Computed values

crystal, space group, system, method, remark, volume [Å³/atom], lab value
MgSn5O6, "P4mm, tetragonal", -, PBE+D3(BJ), -, 17.3, -
Ga2PAs, "Pm, monoclinic", (010) in-plane biaxial strain of +2.4%, SevenNet-l3i5 (machine-learned potential), -, 22.9, -
HfZrTi2S8, Pmm2, -, r2SCAN, -, 23.4, -
C3Sn3N8, P-6, at 10 GPa, PBE, -, 10.0, -
BaCaNb2O6, P4mm, -, vdW-DF-cx, -, 13.3, -
FePtNi6, "Cmcm, orthorhombic", -, PBEsol, -, 11.2, -
aktashite (Cu6Hg3As4S12), -, -, MACE-MPA-0+D3(BJ) (machine-learned potential), -, 20.1, volume 20.31 Å³/atom (diffraction)
Sc2ZnGeO6, P-6m2, -, PBEsol, -, 11.2, -
L11 NiCu, R-3m, +1% biaxial strain in the (0001) plane, PBEsol, -, 10.9, -
zinc-blende AlP, -, (001) in-plane biaxial strain of +1.5%, r2SCAN, -, 20.9, -
TaPt2Te6, C2/m, -, rev-vdW-DF2, -, 26.7, -
Pd2Ge, P63/mmc, -, PBEsol, -, 14.9, -
MnCoNi6, P4/mmm, -, SevenNet-l3i5 (machine-learned potential), -, 11.1, -
Hf2Ti2C3N, R3m, -0.8% uniaxial strain along [1-100], PBE, -, 11.2, -
K6ZnS4, P63mc, -1.5% uniaxial strain along [11-20], PBEsol, -, 27.9, -
tetragonal K2SnCl6, "P4/mnc, tetragonal", -, MACE-MPA-0 (machine-learned potential), -, 30.4, volume 27.61 Å³/atom (diffraction)
lonsdaleite-type Sn, -, -, revPBE, -, 38.1, Sn (I41/amd): volume 27.05 Å³/atom (diffraction)
ScInAl2N4, "P3m1, trigonal", -, r2SCAN, -, 12.7, -
TiGe, "F-43m, cubic", -, r2SCAN, -, 24.7, -
TaWC2, "P4/mmm, tetragonal", -, PBE, -, 10.8, -
orthorhombic perovskite BaTiO3, -, -, PBEsol, -, 12.8, volume 12.87 Å³/atom (diffraction)
TaW3Se8, Pmm2, -1.5% biaxial strain in the (010) plane, GFN1-xTB (tight binding), -, 18.1, -
Zr3TiS8, "Amm2, orthorhombic", -, optB88-vdW, -, 20.3, -
Pb4SSe3, "Pmm2, orthorhombic", -, LDA, doubtful, 27.1, -